Simulation summary

Compound, Space group, Case, Method, Remark, Result, observed
Sc3RhIn2, P4/mmm, -, HSE06, without LO-TO splitting, highest zone-center phonon 264 cm⁻¹, -
TaMoW2, "Fm-3m, No. 225", -, PBEsol, -, phonon-limited resistivity at 300 K 5.0 μΩ cm, -
SrRuTeO6, P312, -0.8% uniaxial strain along [0001], LDA, -, calculated band gap 0.00 eV, -
Sr2Ca2MgCdAs2Sb2, "Cm, No. 8", -, MS1, -, formation energy -1.00 eV per atom, -
ZnHfS2O, "Cc, No. 9", -, r²SCAN, doubtful, electron effective mass 0.71 electron masses, -
Mo3W5, I-4m2, -, r²SCAN, -, density of states within about 0.2 eV of the Fermi level 0.465 states/eV per atom, -
InAlN2, R3m, -, DD-r2SCANH, -, calculated smallest direct gap 2.041 eV, "Al0.5In0.5N (alloy, wurtzite, P63mc): optical gap = 2.56 eV (film, sputtered on sapphire, degenerate n-type 10^20-10^21 cm-3, Burstein-Moss shifted)"
Li2Al2Se3Te, "C2, No. 5", -, SevenNet-0+D3(BJ) (machine-learned potential), -, bulk modulus 37 GPa, -
Be2Zn2Se3Te, "R3m, No. 160", -, HSE06, -, calculated band gap 1.90 eV, -
NaPt2Te3, "R-3m, No. 166", -, PBEsol, -, volume 27.2 Å³ per atom, -
Co2Ni3Ag, "P4/mmm, No. 123", +1.5% (001) biaxial strain, r²SCAN, -, lattice constant a 2.610 Å; lattice constant c 10.46 Å; density 9.358 g/cm³; mean distance to the nearest neighbour 2.457 Å; shortest distance from Ni to its first shell of neighbours 2.413 Å; longest distance from Ni to its first shell of neighbours 2.739 Å, -
ordered MgSe0.5Te0.5, "R-3m, No. 166", [1-100] axis strained uniaxially by +0.5%, HSE06, -, volume 23.2 Å³ per atom, -
A15 V3Sb, -, -, PBEsol, -, volume 14.4 Å³ per atom, volume = 15.07 Å³/atom (diffraction)
Mg2GeSiSb4, I-4, -, DD-r2SCANH, -, calculated smallest direct gap 1.316 eV, -
Cu2HgGeS3Se, "Cm, No. 8", -, r²SCAN, -, volume 20.7 Å³ per atom, -
HfTaN, "Cmmm, No. 65", -, HSE06, without LO-TO splitting, highest zone-center phonon 589 cm⁻¹, -